First-principles data

We ran r2SCAN on Fr5HF4 (I4/m) (remark: without LO-TO splitting) and found that its highest phonon wavenumber at q = 0 (without LO–TO splitting) is 537 1/cm.
When ordered Si0.5Ge0.5 (Fmmm) (at 3 GPa) is calculated with PBEsol (remark: without LO-TO splitting), the highest phonon wavenumber at q = 0 (without LO–TO splitting) is 508 1/cm. Measurements on Si0.5Ge0.5 (diamond-type random alloy, Fd-3m) find a highest zone-centre phonon of 490 cm⁻¹ (film, 300 K, Raman scattering).
When Cd2MnI5Cl (Cm) (-3% uniaxial strain along [100]) is calculated with r²SCAN+rVV10 (remark: without LO-TO splitting), the highest phonon wavenumber at q = 0 (without LO–TO splitting) is 210 1/cm.
When TaIr5 (Cmmm) (+1.5% biaxial strain in the (001) plane, other dimensions held) is calculated with r2SCAN (remark: without LO-TO splitting), the highest phonon wavenumber at q = 0 (without LO–TO splitting) is 194 1/cm.
When ordered GeS0.6Se0.4 (R-3m) is calculated with PBEsol (remark: without LO-TO splitting), the highest phonon wavenumber at q = 0 (without LO–TO splitting) is 247 1/cm.
When LaMgPtGe2 (I-4m2) is calculated with PET-OMat-S (machine-learned potential) (remark: without LO-TO splitting), the highest phonon wavenumber at q = 0 (without LO–TO splitting) is 290 1/cm.
When In3Ga2Al2P7 (I-4m2) (on the lattice of In3Ga2Al2As7) is calculated with HSE06 (remark: without LO-TO splitting), the highest phonon wavenumber at q = 0 (without LO–TO splitting) is 410 1/cm.
When PtAgCu (P3m1) is calculated with EAM (force field) (remark: without LO-TO splitting), the highest phonon wavenumber at q = 0 (without LO–TO splitting) is 207 1/cm.
We ran PBEsol on ordered chalcopyrite zinc tin phosphide (-1% biaxial strain in the (001) plane) (remark: without LO-TO splitting) and found that its highest phonon wavenumber at q = 0 (without LO–TO splitting) is 355 1/cm.
We ran PET-OMat-S+D3(BJ) (machine-learned potential) on CaO (calcia) (-1% biaxial strain in the (110) plane) (remark: without LO-TO splitting) and found that its highest phonon wavenumber at q = 0 (without LO–TO splitting) is 299 1/cm. As measured, unstrained CaO (Fm-3m) has a highest zone-centre phonon of 295 cm⁻¹ (infrared dielectric response).
We ran r2SCAN on LaYCN2O2 (P3m1) (at 15 GPa) (remark: without LO-TO splitting) and found that its highest phonon wavenumber at q = 0 (without LO–TO splitting) is 2209 1/cm.
We ran r2SCAN on In2BiSbSe4 (P2/m) (+1.6% biaxial strain in the (001) plane, other dimensions held) (remark: without LO-TO splitting) and found that its highest phonon wavenumber at q = 0 (without LO–TO splitting) is 132 1/cm.
We ran GFN1-xTB (tight binding) on WZrS2Se2 (P3m1) (-0.8% biaxial strain in the (0001) plane) (remark: doubtful: it relaxed to a cell whose proportions differ from the given one's by over 8%; without LO-TO splitting) and found that its highest phonon wavenumber at q = 0 (without LO–TO splitting) is 379 1/cm.
We ran BEEF-vdW on HfVSe2Te2 (P-6m2) (on the lattice of HfMoSe2Te2) (remark: without LO-TO splitting) and found that its highest phonon wavenumber at q = 0 (without LO–TO splitting) is 296 1/cm.
When CuIn3As2Se2 (P-4m2) is calculated with r2SCAN (remark: without LO-TO splitting), the highest phonon wavenumber at q = 0 (without LO–TO splitting) is 227 1/cm.
We ran r2SCAN on Ba2WO5 (Pnma) (+3% uniaxial strain along [001], other dimensions held) (remark: without LO-TO splitting) and found that its highest phonon wavenumber at q = 0 (without LO–TO splitting) is 833 1/cm.
We ran r2SCAN on Cd2TiSe2S2 (Fmm2) (remark: without LO-TO splitting) and found that its highest phonon wavenumber at q = 0 (without LO–TO splitting) is 418 1/cm.
When FeIr2Mg3 (P4/mmm) is calculated with BEEF-vdW (remark: not the ground state; without LO-TO splitting), the highest phonon wavenumber at q = 0 (without LO–TO splitting) is 345 1/cm.
We ran SevenNet-l3i5+D3(BJ) (machine-learned potential) on Al2Ge4O11 (P-1) (on the lattice of Al2Si4O11) (remark: without LO-TO splitting) and found that its highest phonon wavenumber at q = 0 (without LO–TO splitting) is 1100 1/cm.
When ScMoV4 (F-43m) is calculated with optB88-vdW (remark: without LO-TO splitting), the highest phonon wavenumber at q = 0 (without LO–TO splitting) is 320 1/cm.
We ran PBEsol on Ag2GaAl2 (P2/m) (remark: without LO-TO splitting) and found that its highest phonon wavenumber at q = 0 (without LO–TO splitting) is 328 1/cm.
When scheelite yttrium niobate (+2.4% biaxial strain in the (001) plane, other dimensions held) is calculated with PBEsol (remark: without LO-TO splitting), the highest phonon wavenumber at q = 0 (without LO–TO splitting) is 768 1/cm. In the lab, unstrained YNbO4 (M fergusonite (monoclinic), C2/c) shows a highest zone-centre phonon of 832 cm⁻¹ (Raman-active modes only, Raman spectroscopy).
When In2Al2NP3 (Amm2) (-4.5% biaxial strain in the (001) plane) is calculated with GFN1-xTB (tight binding) (remark: without LO-TO splitting), the highest phonon wavenumber at q = 0 (without LO–TO splitting) is 426 1/cm.
We ran PET-OMAD-S (machine-learned potential) on PtAl6Ge2 (P-62m) (remark: without LO-TO splitting) and found that its highest phonon wavenumber at q = 0 (without LO–TO splitting) is 340 1/cm.
We ran HSE06 on TiPt4Al3 (I4/mmm) (on the lattice of TiRu4Al3) (remark: without LO-TO splitting) and found that its highest phonon wavenumber at q = 0 (without LO–TO splitting) is 391 1/cm.
We ran PBEsol on In5AlP4Sb2 (P3m1) (-0.75% uniaxial strain along [1-100]) (remark: without LO-TO splitting) and found that its highest phonon wavenumber at q = 0 (without LO–TO splitting) is 405 1/cm.
We ran GFN1-xTB (tight binding) on SC16 GaAs (Pa-3) (+3% uniaxial strain along [001], other dimensions held) (remark: without LO-TO splitting) and found that its highest phonon wavenumber at q = 0 (without LO–TO splitting) is 224 1/cm. Measurements on unstrained GaAs (F-43m) find a highest zone-centre phonon of 268.2 cm⁻¹ (far-infrared ellipsometry).
We ran PBEsol on Ga4Al3P3Sb4 (R3m) (+4.5% shear strain between [0001] and [1-100]) (remark: without LO-TO splitting) and found that its highest phonon wavenumber at q = 0 (without LO–TO splitting) is 422 1/cm.
When PtNi5 (P-6m2) (+1.5% biaxial strain in the (0001) plane) is calculated with PET-OMat-S (machine-learned potential) (remark: without LO-TO splitting), the highest phonon wavenumber at q = 0 (without LO–TO splitting) is 281 1/cm.
When Ba2Ga2TaNbO10 (P-1) is calculated with PBEsol (remark: without LO-TO splitting), the highest phonon wavenumber at q = 0 (without LO–TO splitting) is 872 1/cm.
When ordered Ga0.5Al0.5P (P2/m) is calculated with r2SCAN (remark: without LO-TO splitting), the highest phonon wavenumber at q = 0 (without LO–TO splitting) is 470 1/cm.
When Cd7S2Se2Te3 (C2/m) is calculated with PET-OMAD-S (machine-learned potential) (remark: without LO-TO splitting), the highest phonon wavenumber at q = 0 (without LO–TO splitting) is 202 1/cm.